Calculated properties

| compound | space group | system | theory | remark | result | measured |
|---|---|---|---|---|---|---|
| Ni<sub>3</sub>Pt<sub>3</sub>CoFe | P-4m2 | - | DFT-LDA | - | ΔH<sub>f</sub> -0.1 eV/atom | - |
| GaCr<sub>2</sub>AuO<sub>4</sub> | C2/m | - | SevenNet-0 (machine-learned potential) | not the ground state | lowest Γ-point phonon frequency excluding acoustic modes (imaginary reported as negative) -44.76 cm^-1 | - |
| moschelite (HgI) | I4/mmm | +0.75% uniaxial strain along [100] | LAK | doubtful | directionally averaged hole effective mass (harmonic mean) 0.606 m_e | - |
| Mn<sub>3</sub>CoLi<sub>2</sub>O<sub>8</sub> | R3m | (0001) biaxial strain, ε = +1% | GGA-PBEsol | - | out-of-plane strain ε<sub>⊥</sub> for the (0001) orientation -0.808 % | - |
| MoW<sub>2</sub>NbS<sub>8</sub> | P3m1 | (0001) biaxial strain, ε = -0.5% | GFN1-xTB (tight binding) | doubtful: it relaxed to a cell whose proportions differ from the given one's by over 8% | calculated energy gap 0.0 eV | - |
| B2 FeCo | - | (001) biaxial strain, ε = -1.2% | PET-OMat-S (machine-learned potential) | - | volume per atom 11 A^3/atom | unstrained FeCo (Pm-3m): volume = 11.66 Å³/atom (diffraction) |
| MgCoSn4 | I4/mcm | - | GGA-PBE | - | ΔH<sub>f</sub> 0.0 eV/atom | - |
| Mn<sub>2</sub>CuS<sub>4</sub> | Fd-3m | under 1.5 GPa pressure | GGA-PBEsol | - | volume per atom 15 A^3/atom | - |
| GeCrTe<sub>3</sub> | - | 2D sheet | GGA-PBE | - | magnetization M 0.6 μB/atom | - |
| lithium fluoride | Fm-3m | - | HSE03 | - | calculated energy gap 11.9 eV | band gap = 14.0 eV (rock-salt, approximate) |
| GaB<sub>5</sub>N<sub>3</sub>As<sub>3</sub> | Cm | - | PET-OMAD-S (machine-learned potential) | - | volume per atom 11 A^3/atom | - |
| HgCdSe<sub>2</sub> | R3m | (0001) biaxial strain, ε = -2% | LAK | - | calculated energy gap 0.3 eV | - |
| Ti3N2O3 | Cmc21 | - | GGA-PBE | - | volume per atom 12 A^3/atom | - |
| Ag2ZnSnTe4 | Aem2 | - | SevenNet-0 (machine-learned potential) | - | volume per atom 33 A^3/atom | - |
| PtCrO2 | C2/m | +1.2% uniaxial strain along [001] | GGA-PBEsol | - | average DOS within approximately ±0.4 eV of the Fermi level 0.203 states/eV per atom; largest on-site spin moment 2.550 μB; strain-induced change in total energy 1.779 meV atom⁻¹; uniaxial stress σ (positive in tension) 4.652 GPa | - |
| tin disulfide | Fd-3m | - | GGA-PBE | - | ν (Hill average) 0.227; longitudinal sound velocity v<sub>l</sub> (polycrystalline) 4.133 km s⁻¹; transverse elastic wave velocity in the polycrystal 2.456 km s⁻¹; Debye temperature Θ<sub>D</sub> from the average sound velocity 277.5 K | - |
| Tl<sub>4</sub>AsF | R-3m | - | r²SCAN | - | calculated energy gap 0.0 eV | - |
| NbTaCs<sub>2</sub>O<sub>6</sub> | Pmm2 | (001) biaxial strain, ε = -1.2% | PET-MAD-S 1.6+D3(BJ) (machine-learned potential) | - | strain-induced change in total energy 3.197 meV atom⁻¹; average of the two in-plane principal stresses (tension taken as positive) -2.402 GPa | - |
| WC-type vanadium nitride | - | - | AM05 | - | calculated energy gap 0.0 eV | VN (NaCl type, Fm-3m): band gap = 0 eV (a metal, no gap) |
| Ti<sub>2</sub>Zr<sub>2</sub>HfN<sub>5</sub> | Immm | - | PET-OMat-S (machine-learned potential) | - | G<sub>VRH</sub> 134.8 GPa; modulus of elasticity (Hill average) 343.1 GPa | - |
| AgAl | R-3m | at the lattice parameters of AlCu | r²SCAN | - | calculated energy gap 0.0 eV | - |
| Ni<sub>2</sub>PdCo<sub>3</sub> | P3m1 | - | EAM (force field) | - | elastic tensor component C<sub>44</sub> 57.46 GPa; ν (Hill average) 0.337; longitudinal sound velocity v<sub>l</sub> (polycrystalline) 5.263 km s⁻¹; transverse elastic wave velocity in the polycrystal 2.610 km s⁻¹; Debye temperature Θ<sub>D</sub> from the average sound velocity 382.6 K | - |
| BiCd<sub>3</sub>PAs<sub>2</sub> | P-6m2 | - | r²SCAN+D3(BJ) | doubtful | average DOS within approximately ±0.2 eV of the Fermi level 0.136 states/eV per atom | - |
| HgGaSn2O6 | R3 | - | SevenNet-0 (machine-learned potential) | - | volume per atom 13 A^3/atom | - |
| Ba<sub>2</sub>SrF<sub>6</sub> | P-3m1 | - | GGA-PBEsol | - | volume per atom 18 A^3/atom | - |
| SiO2 | I41/amd | - | HSE06@PBE | - | calculated energy gap 8.2 eV | SiO2 (P3121): band gap = 8.6 eV (XPS valence edge plus core-level electron energy loss onset) |
| Cd2ZnS3 | P3m1 | - | HSE06@PBE | - | calculated lowest direct band-gap energy E<sub>dir</sub> 2.080 eV | - |
| Al3In | I4/mmm | +2% biaxial strain in the (001) plane, other dimensions held | DFT-LDA | - | lowest Γ-point phonon frequency excluding acoustic modes (imaginary reported as negative) 110.8 cm^-1 | - |
| InBN<sub>2</sub> | P-4m2 | - | GGA-PBEsol | - | directionally averaged hole effective mass (harmonic mean) 0.302 m_e | - |
| Cr<sub>4</sub>NiMgO<sub>8</sub> | F-43m | - | SCAN | - | average DOS within approximately ±0.4 eV of the Fermi level 0.292 states/eV per atom; spin polarization ratio near the Fermi energy -69.35 %; largest on-site spin moment 2.851 μB | - |
| calcium sulfide | Fm-3m | at the lattice parameters of CaSe | GGA-PBEsol | - | calculated energy gap 2.4 eV | unstrained CaS (cubic, Fm-3m): band gap = 4.52 eV (single crystal, indirect, optical absorption) |
| Zn<sub>2</sub>PCl | - | 2D sheet, at the lattice parameters of Zn<sub>2</sub>PBr | GGA-PBEsol | doubtful | IP 4.3 eV | - |